Computed values

According to RPBE on rescaled PBEsol geometries, a cobalt metal(10-10) slab (space group No. 194) (unreconstructed terrace terminated by two closely spaced atomic layers) (remark: not checked against measurements) has a workfunction of 4.51 eV. Experiment gives Co (hcp, P63/mmc) a work function of 5 eV.
At the r2SCAN meta-GGA level, a vanadium metal(110) slab (space group No. 229) (slab t = 16.9 Å, (1×1) relaxed, layer spacing at cut d = 2.11 Å) (remark: r2SCAN probably overstates the clean faces' magnetism) shows a workfunction of 4.48 eV. Experimentally, V (Im-3m) has a work function of 4.3 eV.
At the r2SCAN meta-GGA level, decohesion at a (10-10) layer of copper atoms substituting for tantalum in tantalum(III) nitride (space group No. 187) (WC-type structure, 2.95 Cu per nm² or 1 per 4 primitive cells of the plane, neutral cell, cut between atomic planes 1.70 Å apart, with N outermost on one side and Ta on the other, with Cu on the relaxed surface after cleaving) (remark: r2SCAN probably overstates the clean faces' magnetism; the clean faces are a reconstruction, which may need heat to form) shows a workfunction (of the face with Cu, on the side cut with Ta outermost) of 4.56 eV.
According to RPBE on rescaled PBEsol geometries, a nickel disilicide(375) slab (fluorite structure, unreconstructed, vicinal to (111), terraces terminated by a complete Si-Ni-Si trilayer, most stable edge termination in PBEsol at mid-range chemical potentials, lowest-coordinated atom 5-fold Si, Si excess of 1 per period relative to bulk plus terraces) (remark: not checked against measurements) has a workfunction of 4.62 eV.
According to r2SCAN meta-GGA, cleavage through a sheet of Nb on Rh sites in the (111) plane of Rh (space group Fm-3m) (4.0 Nb per nm² or 1 per 4 primitive cells of the plane, neutral cell, cut between atomic planes 2.19 Å apart, with Nb on the relaxed surface after cleaving) (remark: r2SCAN probably overstates the clean faces' magnetism) has a workfunction (of the face with Nb) of 5.00 eV.
At the r2SCAN meta-GGA level, a copper dialuminide(001) slab (space group No. 140) (C16 structure, 16.8 Å slab, relaxed in the 1×1 cell, cut between atomic planes 1.20 Å apart, with Cu outermost on one side and Al on the other) shows a workfunction (on the side cut with Cu outermost) of 4.38 eV and a workfunction (on the side cut with Al outermost) of 3.95 eV.
At the r2SCAN meta-GGA level, decohesion at a (100) layer of cadmium atoms substituting for copper in copper (space group No. 225) (Cd coverage 3.92 atoms nm⁻² or 1 per 4 primitive 1×1 cells, no net cell charge, cleavage through a 1.79 Å interlayer gap, Cd on the relaxed free surface after separation) shows a workfunction (of the face with Cd) of 4.37 eV.
According to RPBE on rescaled PBEsol geometries, the (7 11 9) face of titanium(III) nitride (space group No. 225) (Ti-terminated (111) terraces with unreconstructed steps, runner-up edge termination in PBEsol at μ halfway between the pure-element limits, least-coordinated atom Ti with 2 neighbours, stoichiometric) (remark: not checked against measurements) has a workfunction of 3.96 eV.